Calculations on SnGe5 (space group Imm2) (+1.5% biaxial strain in the (010) plane) with DFT-PBEsol yield a V/N of 25 Å³ per atom. With DFT-PBEsol, we obtain for Sc2Se2Te (space group Immm) a V/N of 26 Å³ per atom. Calculations on indium gallium aluminum phosphide (InGa2AlP4) (space group P-4m2, tetragonal) (under biaxial strain of +0.5% in the (001) plane) with GFN1-xTB (tight binding) yield a V/N of 23 Å³ per atom. With PET-OMat-S (machine-learned potential), we obtain for magnesium metasilicate post-perovskite (space group Cmcm, orthorhombic) a V/N of 8 Å³ per atom. Experimentally, MgSiO3 (Pbca) has a volume of 10.42 Å³/atom (diffraction). Calculations on AgInTe2 (space group I-42d) with DFT-PBEsol yield a V/N of 33 Å³ per atom. Experiment gives AgInTe2 (I-42d) a volume of 33.02 Å³/atom (diffraction). Calculations on calcium aluminum oxide (Ca3AlO) (space group Pm-3m, cubic) (uniaxially strained by -1% along [110]) with AM05 (remark: doubtful: the k-mesh, or the interpolation on it, may be too coarse) yield a V/N of 22 Å³ per atom. Calculations on La2Y2O4TeSe (space group Amm2, orthorhombic) (under biaxial strain of -2% in the (001) plane) with DFT-PBEsol yield a V/N of 19 Å³ per atom. With rSCAN, we obtain for wurtzite boron nitride (uniaxially strained by -1.5% along [11-20]) a V/N of 6 Å³ per atom. Measurements on unstrained BN (F-43m) find a volume of 5.91 Å³/atom (diffraction). Calculations on Ag4Zn2SnGeS8 (space group P1, triclinic) with BEEF-vdW yield a V/N of 23 Å³ per atom. With vdW-DF-cx, we obtain for D022 vanadium trialuminide a V/N of 15 Å³ per atom. Calculations on LuSc3In4 (space group I4/mmm) with DFT-PBEsol yield a V/N of 22 Å³ per atom. With MACE-MPA-0 (machine-learned potential), we obtain for tantalum germanide (TaGe) (space group Fdd2, orthorhombic) a V/N of 17 Å³ per atom. Calculations on Ge7Si3 (space group R3m, rhombohedral) with PET-OMAD-S (machine-learned potential) yield a V/N of 22 Å³ per atom. With DFT (LDA), we obtain for aluminum monosulfide (AlS) (space group R-3m, rhombohedral) a V/N of 21 Å³ per atom. Calculations on Fe6Sn3SiGe2 (space group Immm) with AM05 yield a V/N of 13 Å³ per atom. Calculations on Cd4SSe2Te (space group P-4m2, tetragonal) (external pressure of 6 GPa) with DFT-PBEsol yield a V/N of 26 Å³ per atom. With HSEsol+SOC, we obtain for zirconium niobium gallium carbide (ZrNbGaC) (space group P6_3mc, hexagonal) a V/N of 15 Å³ per atom. With r2SCAN+SOC, we obtain for barium strontium platinum germanide (BaSrPt2Ge6) (space group Amm2, orthorhombic) (uniaxially strained by -1% along [001]) a V/N of 21 Å³ per atom. With DFT-r2SCAN, we obtain for CoRh3Sn8 intermetallic (space group P422, tetragonal) a V/N of 19 Å³ per atom. With HISS, we obtain for Pd3Cd intermetallic (space group Pm-3m, cubic) a V/N of 16 Å³ per atom. Calculations on MgNi2Al (space group P4/mmm) (+0.75% uniaxial strain along [110]) with DFT-HSE06 yield a V/N of 13 Å³ per atom. Calculations on AlBP2 (space group R3m, rhombohedral) with r2SCANh yield a V/N of 16 Å³ per atom. With optB88-vdW, we obtain for Y6Al2O (space group Fm-3m) a V/N of 24 Å³ per atom. Calculations on tungsten monohydride (WH) (space group P6_3/mmc, hexagonal) with LAK yield a V/N of 9 Å³ per atom.